Q: What does SCAN give for a nanosheet of GaBiSe₂Te (remark: doubtful)?
A: The ionisation energy is 5.90 eV.

Q: What does HSE give for a sheet of Sn2NBr?
A: The ionisation energy is 5.45 eV.

Task: estimate the GGA-PBEsol result for CoRhRu₂ (Pmm2).
Answer: formation energy from the elements 0.07 eV atom⁻¹

Task: estimate the RPBE result for CdAl₁₃Co₂ (Amm2) ((001) plane strained biaxially by +1%).
Answer: DOS near E_F (about ±0.4 eV) 0.448 states/eV per atom

Q: What does LAK give for a nanosheet of GeSb₂Te₄ (remark: doubtful)?
A: The ionisation energy is 4.95 eV.

Task: estimate the HSE06@PBE result for Al4PAs2Sb (Pmm2) (+3% biaxial strain in the (001) plane).
Answer: calculated lowest direct bandgap 1.475 eV

Q: What does GGA-PBEsol give for wurtzite AlP (P63mc) (+1% biaxial strain in the (0001) plane)?
A: The frequency of the lowest Γ-point optical mode (negative values denote imaginary frequencies) is 100.4 cm-1 and the direction-averaged optical dielectric constant is 8.432.
As measured, unstrained AlP (F-43m) has an electronic permittivity of 7.54.

Q: What does GGA-PBEsol give for TaP (P6̄m2) (remark: without LO-TO splitting)?
A: The highest phonon wavenumber at q = 0 (without LO–TO splitting) is 367 cm-1.
Experiment gives TaP (I41md) a highest zone-centre phonon of 411 cm⁻¹ (single crystal, Raman at room temperature).

Q: What does MS2 give for cubic perovskite SrCoO3 (Pm-3m) (no spin)?
A: The total energy with respect to the ferromagnetically initialised solution is 78.10 meV per Co atom.

Task: estimate the GGA-PBE result for Li2Fe3B (P4332).
Answer: magnetic moment 0.95 μ_B/atom

Q: What does r²SCAN give for Ti2NbVO8 (Cmm2)?
A: The DOS near E_F (about ±0.4 eV) is 0.317 states/eV per atom, the spin polarization P close to the Fermi level is 85.96 % and the largest atomic spin magnetic moment is 1.584 μ_B.

Task: estimate the GGA-PBE result for CoFe₂Mn (P3m1).
Answer: calculated bandgap 0.00 eV

Task: estimate the r2SCAN+rVV10 result for Ag₂CsI₃ (Cmcm).
Answer: calculated lowest direct bandgap 2.774 eV

Task: estimate the LDA result for Bi₄Ga₄CdCu (C222) (under an applied pressure of 4.5 GPa).
Answer: DOS near E_F (about ±0.2 eV) 0.420 states/eV per atom

Task: estimate the GGA-PBE result for layered LiNiO2 (R-3m) (+2.4% biaxial strain in the (0001) plane).
Answer: DOS near E_F (about ±0.2 eV) 0.577 states/eV per atom, average Fermi velocity 1.561 10⁵ m/s, spin polarization P close to the Fermi level 99.99 %, largest atomic spin magnetic moment 0.788 μ_B, strain energy per atom 9.714 meV per atom and average in-plane stress (tensile positive) 7.330 GPa

Task: estimate the GGA-PBEsol result for CrN (I4/mmm) (-4.5% biaxial strain in the (001) plane, other dimensions held).
Answer: DOS near E_F (about ±0.4 eV) 0.762 states/eV per atom, largest atomic spin magnetic moment 1.801 μ_B and average in-plane stress (tensile positive) -42.66 GPa
As measured, unstrained CrN (orthorhombic antiferromagnetic, Pnma) has an ordered moment of 2.36 μB (for Cr, neutron diffraction).

Q: What does RPBE give for 4H-ZnS (remark: doubtful: it includes the strain energy of another functional's geometry)?
A: The formation energy from the elements is -0.75 eV atom⁻¹.
In experiments on ZnS (zincblende, F-43m), the formation enthalpy is -206 kJ/mol, or -1.068 eV/atom (298.15 K).

Q: What does PBE+U give for HfCoRbF₇ (Cmcm)?
A: The calculated lowest unoccupied minus highest occupied band energy on the Brillouin-zone sampling grid (can exceed the band gap, 0 if smaller than 0.1 eV) is 3.26 eV.

Q: What does GGA-PBE give for ScGaO3 (C2/m) (-1.2% biaxial strain in the (010) plane)?
A: The cell parameter a is 12.82 Å, the lattice constant b is 3.222 Å, the c-axis length is 5.941 Å, the theoretical density is 4.508 g cm⁻³, the mean nearest-neighbour (NN) spacing is 1.901 Å and the shortest Ga–neighbor distance in the first coordination shell is 1.847 Å.

Task: estimate the GGA-PBE result for NbMoCN (P3m1).
Answer: cell parameter a 2.932 Å, c-axis length 5.781 Å, theoretical density 8.290 g cm⁻³ and mean nearest-neighbour (NN) spacing 2.206 Å

Task: estimate the SevenNet-l3i5 (machine-learned potential) result for B2 MgAg (Pm-3m).
Answer: volume 18.6 Å3/atom
In the lab, it shows a volume of 17.64 Å³/atom (diffraction).

Task: estimate the GGA-PBEsol result for ordered MgSe₀.₂₅Te₀.₇₅ (P4̄m2).
Answer: calculated bandgap 2.10 eV

Q: What does PBE+U give for Mn₂SrBa₂O₆ (I4/mmm)?
A: The magnetic moment is 0.73 μ_B/atom.

Q: What does SevenNet-l3i5+D3(BJ) (machine-learned potential) give for LiZnN (P21/c)?
A: The B_0 is 79 GPa.

Task: estimate the GGA-PBEsol result for alpha-Ta₂C.
Answer: cell parameter a 3.098 Å, c-axis length 4.924 Å, theoretical density 15.17 g cm⁻³ and mean nearest-neighbour (NN) spacing 2.180 Å
As measured, it has a = 3.091 Å (α, hexagonal) and a density of 15.1 g/cm³ (298 K).

Task: estimate the r²SCAN result for In3GaP4 (Cm).
Answer: volume 24.3 Å3/atom

Task: estimate the GGA-PBE result for ErNd2Ni3Ga8 (Immm).
Answer: cell parameter a 4.242 Å, lattice constant b 9.685 Å and c-axis length 12.19 Å

Task: estimate the r²SCAN result for PtAgCuAl (Pmmm).
Answer: lattice constant b 3.899 Å, c-axis length 4.158 Å, theoretical density 11.34 g cm⁻³ and mean nearest-neighbour (NN) spacing 2.638 Å

Task: estimate the GGA-PBEsol result for NiPdFe₂ (P3m1) (under an applied pressure of 10 GPa) (remark: doubtful: a reported test of magnetic order or of stability may not show what is said of it).
Answer: magnetic moment 1.53 μ_B/atom

Q: What does GGA-PBEsol give for Pt3Ni5Ge3Si5 (Pm) (+0.5% biaxial strain in the (001) plane)?
A: The volume is 13.6 Å3/atom.

Q: What does HSE06@PBE give for MgSnO3 (I4/mcm)?
A: The calculated bandgap is 2.92 eV.
When MgSnO3 (phase not stated) is measured, the optical gap is 3.38 eV (film, direct allowed, spray-deposited from 1:1 Mg:Sn solution, annealed at 500 C, Tauc plot).

Task: estimate the SevenNet-l3i5 (machine-learned potential) result for Li₅In₃O₄ (Pm) (remark: doubtful: it relaxed to a cell whose proportions differ from the given one's by over 8%).
Answer: formation energy from the elements -1.22 eV atom⁻¹